First-principles data

| crystal | space group | system | theory | largest atomic spin magnetic moment [μB] | measured |
|---|---|---|---|---|---|
| iron(III) arsenate (FeAsO₄) | I4₁/a, tetragonal | under an applied pressure of 6 GPa | hybrid DFT (HSE06) | 4.226 | FeAsO4 (P21/c) at ambient pressure: ordered moment 4.01 μB (for Fe, 4.2 K, time-of-flight neutron powder diffraction) |